Calculated properties

| Compound | Space group | Case | Method | Remark | Result | observed |
|---|---|---|---|---|---|---|
| CuAu-type In$_{0.5}$Ga$_{0.5}$As | - | at 3 GPa | PBEsol | - | lowest optical phonon at the zone centre (negative if imaginary) 49.16 cm⁻¹ | - |
| Mo2RhPt | Pmm2 | +1.6% biaxial strain in the (100) plane | PBEsol | - | longest distance from Mo to its first shell of neighbours 2.807 Å; strain normal to the (100) plane -1.714 % | - |
| Cr2Fe2C | P4/mmm | -2% uniaxial strain along [001] | PBE | doubtful | mean transverse strain 0.302 % | - |
| TiO2 | Pnma | +0.75% shear strain between [100] and [001] | GFN1-xTB (tight binding) | doubtful: it relaxed to a cell whose proportions differ from the given one's by over 8%; without LO-TO splitting | top optical phonon 818 cm⁻¹ | unstrained TiO2 (P42/mnm): highest zone-centre phonon 828 cm⁻¹ (300 K, polarised Raman) |
| ordered Ta$_{0.25}$Nb$_{0.75}$P | Pm | +1% uniaxial strain along [001], other dimensions held | PBE | - | density of states within about 0.2 eV of the Fermi level 0.713 states/eV per atom; energy relative to the unstrained cell 1.378 meV/atom; uniaxial stress, positive in tension 2.480 GPa | - |
| B$_{2}$NSb | R3m | - | PET-OMat-S (machine-learned potential) | - | energy of formation 0.75 eV per atom | - |
| RuNiAl$_{2}$ | P4/mmm | -0.8% uniaxial strain along [001] | PBE | - | lattice constant a 3.010 Å; lattice constant c 5.675 Å; density 6.903 g/cm³; mean distance to the nearest neighbour 2.558 Å; shortest distance from Ru to its first shell of neighbours 2.558 Å; longest distance from Ru to its first shell of neighbours 3.010 Å | - |
| Sc$_{2}$InYN$_{4}$ | P2/m | - | PBEsol | - | mean distance from the Y site to its 6 nearest neighbours 2.362 Å | - |
| Ba$_{2}$PbHf$_{3}$O$_{9}$ | P4/mmm | - | SevenNet-0 (machine-learned potential) | - | energy of formation -3.14 eV per atom | - |
| Zr$_{12}$MnCoTe$_{4}$ | P$\bar{6}$2m | +3% biaxial strain in the (0001) plane, other dimensions held | LDA | - | mean distance to the nearest neighbour 2.807 Å; shortest distance from Mn to its first shell of neighbours 2.579 Å; longest distance from Mn to its first shell of neighbours 2.579 Å | - |
| ZrSnS4 | P2/m | - | vdW-DF | - | calculated band gap 0.00 eV | - |
| orthorhombic PdMnBO4 | Pnma, orthorhombic | - | PBE+U | - | largest spin moment on one atom 4.140 μB | - |
| PbMgSSe | P$\bar{6}$m2 | - | LDA | - | hole mass (harmonic mean over directions) 0.437 m_e | - |
| hexagonal gallium nitride | - | +1% uniaxial strain along [11-20] | GFN1-xTB (tight binding) | - | energy relative to the unstrained cell 0.592 meV/atom; uniaxial stress, positive in tension 1.458 GPa | - |
| hexagonal close-packed potassium | - | - | r2SCAN | - | calculated band gap 0.00 eV | K (phase not stated): band gap 0 eV (a metal, no gap) |
| ordered Ge$_{0.5}$Si$_{5.5}$C | R3m | - | PET-OMat-S (machine-learned potential) | without LO-TO splitting | top optical phonon 728 cm⁻¹ | - |
| tin disulfide (SnS$_{2}$) | - | two-dimensional structure, +3% biaxial strain in its plane | PW91 | - | lowest optical phonon at the zone centre (negative if imaginary) 182.5 cm⁻¹ | - |
| tungsten trioxide (WO$_{3}$) | Cmcm | -3% uniaxial strain along [100] | PBE | - | volume 14.2 Å³ per atom | unstrained WO3 (P21/c): volume 13.24 Å³/atom (diffraction) |
| magnesium aluminate (MgAl$_{2}$O$_{4}$) | Imma | - | rigid-ion Morse (force field) | - | lowest optical phonon at the zone centre (negative if imaginary) 213.1 cm⁻¹ | - |
| InAlSn4P2 | P-6m2 | - | PBEsol | doubtful | density of states at the Fermi level 0.491 states/eV per atom | - |
| Al$_{3}$As$_{2}$Sb | I$\bar{4}$m2 | - | LDA | - | volume 24.2 Å³ per atom | - |
| ordered Cd$_{0.5}$Zn$_{0.5}$Se | P3m1 | +3% shear strain between [1-100] and [0001] | PBEsol | doubtful: the differences between the cells may be largely numerical noise or rounding | hole mass (harmonic mean over directions) 0.193 m_e | - |
| PbCdGeS$_{4}$ | I$\bar{4}$ | - | PBE0@PBE | - | calculated band gap 3.52 eV | - |
| WCu | Pm$\bar{3}$m | - | MACE-MPA-0 (machine-learned potential) | without LO-TO splitting | top optical phonon 206 cm⁻¹ | - |
| ordered Sn$_{0.5}$Si$_{0.25}$Ge$_{0.25}$O$_{2}$ | Immm | - | PBE | - | mean electron mass 0.21 electron masses | - |
| Ta3Nb3Pb2 | R32 | - | PET-OMAD-S (machine-learned potential) | - | bulk modulus 159 GPa | - |
| NbNiSi | F-43m | at 6 GPa | PET-OMAD-S (machine-learned potential) | - | lowest optical phonon at the zone centre (negative if imaginary) 272.6 cm⁻¹ | - |
| ordered Sc$_{0.25}$In$_{0.5}$Ga$_{0.25}$N | P3m1 | +1.2% biaxial strain in the (0001) plane | PBE | - | hole mass (harmonic mean over directions) 0.712 m_e; energy relative to the unstrained cell 3.053 meV/atom; mean in-plane stress, positive in tension 2.847 GPa | - |
| tetragonal lead titanate | - | -1.6% biaxial strain in the (001) plane | PET-MAD-S 1.6 (machine-learned potential) | - | lowest optical phonon at the zone centre (negative if imaginary) 100.5 cm⁻¹ | - |
| ScB$_{2}$N$_{3}$ | Cm | - | vdW-DF-cx | - | volume 8.5 Å³ per atom | - |
| TiGeSi$_{2}$O$_{8}$ | Immm | - | LDA | - | mean electron mass 1.04 electron masses | - |
| CsCl-type cesium iodide | Pm$\bar{3}$m | - | LDA | - | volume 42.8 Å³ per atom | volume 47.62 Å³/atom (diffraction) |